With SevenNet-0 (machine-learned potential), we obtain for Cu₄InGa₃O₈ [P2/m] a bulk elastic modulus of 141 GPa. Calculations on a P_In× center (site 2 of 3) in In₃Al₂P₃As₂ [Cm] (30-atom cell) with HSE06@PBE yield a theoretical largest energy gap near the Fermi level of 0.810 eV and a theoretical HOMO-LUMO gap of 0.810 eV. Calculations on an isolated sheet of WMoSe₄ [Pmma] (4 layers) with vdW-DF-cx yield a theoretical smallest direct gap of 1.166 eV. In the lab, bulk WMoSe4 (alloy, P63/mmc) shows a smallest direct gap of 1.56 eV (optical absorption at room temperature). Calculations on the (0 0 1) surface of moganite (SiO₂) (13.7 Å film) with GGA-PBEsol yield a theoretical band gap of 1.98 eV. In the lab, bulk SiO2 (quartz, P3121) shows a band gap of 9.0 eV (approximate). With PET-MAD-S 1.6 (machine-learned potential), we obtain for Ta₂TiC₃ (10-10) [P-3m1] (10.9 Å film) an E_surf of 4.06 J m⁻². Calculations on an isolated sheet of TiSnS₄ [P2/m] (1 layer) with MACE-MPA-0 (machine-learned potential) (remark: doubtful: it includes the strain energy of another functional's geometry) yield an E_f of -0.76 eV per atom. With GGA-PBEsol, we obtain for ZrMoN₂ [P-6m2] a density of states within about 0.2 eV of the Fermi energy of 0.260 states/eV per atom, a mean Fermi speed of 2.411 10⁵ m/s, a VRH shear modulus G of 179.5 GPa, a Hill-averaged Young's modulus of 449.4 GPa, a second-order elastic constant C11 of 519.8 GPa and a second-order elastic constant C12 of 174.6 GPa. Calculations on Zn₂HfSnO₆ (0 1 0) [P2₁/c] (5.4 Å film) with LDA yield a theoretical smallest direct gap of 1.701 eV. Calculations on ZnSnO₃ [C2/m] with HSE06@PBE yield a theoretical band gap of 2.36 eV. Experiment gives ZnSnO3 (phase not stated) a band gap of 3.5 eV (1e+20 carriers per cm³). Calculations on an isolated sheet of HfNbS₄ [P2/m] (2 layers) with optB88-vdW yield a work function Φ of 5.61 eV. With GGA-PBEsol, we obtain for hcp Zr (0001) (10.3 Å film) a density of states within about 0.2 eV of the Fermi energy of 1.572 states/eV per atom. Calculations on Mo₂S₃Se [P2₁/m] with HSE06@PBE yield a theoretical band gap of 1.29 eV. As measured, Mo2S3Se (alloy, P63/mmc) has an optical gap of 1.79 eV (1 layer, photoluminescence). Calculations on a sheet of Nb2SeS3Br4 [Cm] (1 layer) with r2SCAN+rVV10 yield an electron affinity (EA) of 4.18 eV. With GGA-PBEsol, we obtain for BaFe₂S₃ (1 1 0) [Cmcm] (6.6 Å film) (remark: doubtful) an E_surf of 0.41 J m⁻². Calculations on NiPtAs4 [P21/c] with r²SCAN yield an average volume per atom of 17.0 A^3/atom. With GGA-PBE, we obtain for MoGeSi (0 0 1) [Cmcm] (4.6 Å film) a mean nearest-neighbour distance of 2.546 Å, a film thickness (nucleus to nucleus) of 2.692 Å and a minimum atomic pair distance r_min of 2.500 Å.